Simulation summary

Compound, Space group, Case, Functional, Remark, Result, observed
GeSi2N4, "Pm, no. 6", "(100) biaxial strain, ε = -3.6%", PBE, -, calculated Eg (direct) 4.027 eV, -
ordered Ba0.5Sr0.5TiO3, "Fm-3m, no. 225", -, PBE0, -, calculated Eg (direct) 3.912 eV, "Ba0.5Sr0.5TiO3 (alloy, Pm-3m): smallest direct gap 3.96 eV (film, optical transmittance)"
MgCuGaAl3O8, R3m, -, MACE-MPA-0 (machine-learned potential), without LO-TO splitting, highest Γ-point phonon frequency 704 1/cm, -
ordered Mg0.4Cd0.4Hg0.2Se, "P3m1, no. 156", "(11-20) biaxial strain, ε = -1.5%", PBE, -, calculated bandgap 0.3 eV, -
ordered In0.5Al0.5N, "P-6m2, no. 187", lattice fixed to that of ScAlN2, LDA, -, electron effective mass m* 0.20 m_e, -
θ-TaN, -, "(0001) biaxial strain, ε = +1%", r2SCAN, -, minimum optical phonon frequency ω_min at the Γ point (imaginary modes negative) 517.8 1/cm, -
LaAl3C3, P63/mmc, -, PET-MAD-S 1.6 (machine-learned potential), -, elastic modulus C44 116.9 GPa; ν (Hill average) 0.178; polycrystalline longitudinal elastic wave velocity vl 8.037 km s⁻¹; polycrystalline shear wave velocity 5.031 km s⁻¹; Debye temperature ΘD from the average sound velocity 694.0 K, -
AlTaO4, Pbcn, -, mBJ, -, calculated Eg (direct) 4.762 eV, -
Ge6Si5C, "P3m1, no. 156", at 10 gigapascals, GFN1-xTB (tight binding), -, electronic DOS in a window of about ±0.4 eV centered on the Fermi energy 0.099 states/eV per atom, -
HfTa2C3, "Immm, no. 71", -, PET-OMAD-S (machine-learned potential), -, minimum optical phonon frequency ω_min at the Γ point (imaginary modes negative) 119.9 1/cm, -
Hf2Ti3CN4, "R3m, no. 160", "(0001) biaxial strain, ε = -2%", MACE-MPA-0 (machine-learned potential), -, energy relative to the unstrained structure 14.37 meV/atom; ⟨σ∥⟩ (tension positive) -11.12 GPa, -
IrCo7Si4, Pmm2, -, PBEsol, -, V/N 11 A^3/atom, -
ordered Ge0.5SiSn0.5C, "Cm, no. 8", "(100) biaxial strain, ε = -0.75%", PBE, -, a-axis lattice constant 11.52 Å; b-axis lattice constant 3.459 Å; unit cell dimension c 5.063 Å; mass density 4.901 g/cm3; nearest-neighbor distance averaged over all atoms 2.030 Å; shortest Si–neighbor distance in the first coordination shell 1.898 Å, -
CoPd3Cu2Sn6, "P-3m1, no. 164", -, r2SCAN, -, electronic DOS in a window of about ±0.4 eV centered on the Fermi energy 0.475 states/eV per atom, -
ordered Mg0.75Zn0.25O, "Pmm2, no. 25", "+1.5% (010) biaxial strain, out-of-plane dimension fixed", PBEsol, -, static dielectric constant 9, -
t-ZrO2, -, -, RPBE, -, electron effective mass m* 0.84 m_e, -
ordered HfS0.5Se1.5, "P3m1, no. 156", +2.4% uniaxial strain parallel to [11-20], GLLB-SC, -, hole effective mass (harmonic mean over directions) 0.301 m_e, -
cubic perovskite BaRuO3, "Pm-3m, no. 221", under +2.25% shear between [110] and [001], PBEsol, -, magnetization M 0.2 μ_B/atom, "unstrained BaRuO3 (3C cubic perovskite, Pm-3m): saturation moment per atom 0.16 μB"
antiferrodistortive EuTiO3, -, "+2.4% (001) biaxial strain, out-of-plane dimension fixed", LDA, -, largest on-site spin moment 6.489 μ_B; energy relative to the unstrained structure 17.31 meV/atom; ⟨σ∥⟩ (tension positive) 9.701 GPa, -
ReSSe, P-1, +2% biaxial strain in the (001) plane, PET-OMat-S+D3(BJ) (machine-learned potential), -, energy relative to the unstrained structure 12.54 meV/atom; ⟨σ∥⟩ (tension positive) 5.163 GPa, -
LaIr5, P6/mmm, -, WC, -, electronic DOS in a window of about ±0.2 eV centered on the Fermi energy 1.316 states/eV per atom, -
TlPbI3, "Pm-3m, no. 221", -, HSE06, -, calculated bandgap 1.9 eV, TlPbI3 (Cmcm): band gap 2.3 eV
LaLuCO, "R3m, no. 160", +1.5% uniaxial strain parallel to [0001], PBEsol, without LO-TO splitting, highest Γ-point phonon frequency 540 1/cm, -
Ge7Si3, R3m, +1.5% uniaxial strain along [0001], GFN1-xTB (tight binding), -, V/N 24 A^3/atom, -